Calculated properties

Q: What does DFT (PBEsol) give for IrPtAl2 (P4/mmm) (remark: without LO-TO splitting)?
A: The highest zone-center phonon frequency is 399 cm-1.

Q: What does DFT (PBEsol) give for LaPt2GeSi (Pmm2) (+1.5% biaxial strain in the (100) plane)?
A: The volume is 18.8 Å³/atom.

Q: What does SevenNet-0 (machine-learned potential) give for ZrFe6Ge6 (P6/mmm) (+1.5% shear strain between [1-100] and [11-20])?
A: The energy relative to the unstrained cell is 0.325 meV/atom and the shear stress is 0.502 GPa.

Task: estimate the DFT-LDA result for BaNbO2S (P4/mmm).
Answer: bulk modulus 147 GPa

Q: What does DFT (PBE) give for GeHfO4 (Cmmm) (on the lattice of GeTiO4)?
A: The static dielectric constant is 17.1.

Q: What does DFT (PBEsol) give for Al3PAsSb (Cm) (+4.5% biaxial strain in the (001) plane, other dimensions held)?
A: The lowest optical phonon at the zone centre (negative if imaginary) is 82.51 cm⁻¹.

Q: What does Stillinger-Weber (force field) give for Cd5S3Se2 (Cm) (-1.5% biaxial strain in the (001) plane)?
A: The energy relative to the unstrained cell is 4.506 meV/atom and the mean in-plane stress, positive in tension is -1.857 GPa.

Q: What does r2SCAN meta-GGA give for fcc Ir (Fm-3m)?
A: The bulk modulus is 378 GPa.
Experimentally, it has a bulk modulus of 355 GPa (fcc).

Q: What does DFT (PBE) give for SnSiC2 (P-4m2) (+1.6% uniaxial strain along [100], other dimensions held)?
A: The computed smallest direct gap is 1.876 eV.

Task: estimate the DFT (PBEsol) result for MgZnO2 (P3m1) (+2% uniaxial strain along [0001]) (remark: doubtful: the differences between the cells may be largely numerical noise or rounding).
Answer: mean electron effective mass 0.25 m_e

Task: estimate the DFT (PBEsol) result for CuGaTe2 (R3m).
Answer: bulk modulus 54 GPa
Experiment gives CuGaTe2 (chalcopyrite, I-42d) a bulk modulus of 44 GPa.

Q: What does SevenNet-0 (machine-learned potential) give for NaMg4Sc (F-43m) (-1.2% uniaxial strain along [111])?
A: The energy relative to the unstrained cell is 0.436 meV/atom and the uniaxial stress, positive in tension is -0.454 GPa.

Q: What does DFT (PBEsol) give for Ti3Cu2Al2 (I4mm) (-3% biaxial strain in the (001) plane)?
A: The computed band gap is 0.00 eV.

Q: What does DFT (PBE) give for vanadium monohydride (VH) (Fm-3m) (on the lattice of NiH)?
A: The density of states within about 0.2 eV of the Fermi level is 0.702 states/eV per atom, the mean Fermi velocity is 3.527 10⁵ m/s, the elastic constant C11 is 349.9 GPa, the elastic constant C12 is 394.8 GPa and the elastic constant C44 is -68.53 GPa.

Q: What does rev-vdW-DF2 give for MgGeO2 (Cmc21) (+1.5% uniaxial strain along [010])?
A: The volume is 12.1 Å³/atom.

Task: estimate the r2SCAN meta-GGA result for Nb3W3C5 (Cm) (-1.6% biaxial strain in the (001) plane).
Answer: density of states within about 0.4 eV of the Fermi level 0.411 states/eV per atom, energy relative to the unstrained cell 8.218 meV/atom and mean in-plane stress, positive in tension -6.987 GPa

Task: estimate the PET-OMat-S (machine-learned potential) result for HfTiW2Si4 (Pm) (remark: without LO-TO splitting).
Answer: highest zone-center phonon frequency 444 cm-1

Q: What does DFT-LDA give for Ge2SeTe (Cm) (+1% biaxial strain in the (010) plane)?
A: The computed smallest direct gap is 0.521 eV.

Task: estimate the DFT (PBE) result for ZnBeSeTe (P3m1).
Answer: bulk modulus 56 GPa

Q: What does DFT (PBEsol) give for BaAg2S2 (P-3m1) (+1.5% biaxial strain in the (10-10) plane)?
A: The volume is 23.4 Å³/atom.
In experiments on unstrained BaAg2S2 (P-3m1), the volume is 23.97 Å³/atom (diffraction).

Q: What does r2SCAN meta-GGA give for Hf4VCr2N7 (C2/m)?
A: The net magnetic moment is 0.57 μB/atom.

Task: estimate the DFT-LDA result for InGaAs2 (P3m1).
Answer: formation energy -0.22 eV/atom

Task: estimate the DFT (PBE) result for BaSrAl8 (Cmmm) (+1.6% uniaxial strain along [100]).
Answer: lowest optical phonon at the zone centre (negative if imaginary) 53.73 cm⁻¹

Task: estimate the r2SCAN meta-GGA result for CuZnSn4O10 (Amm2).
Answer: net magnetic moment 0.06 μB/atom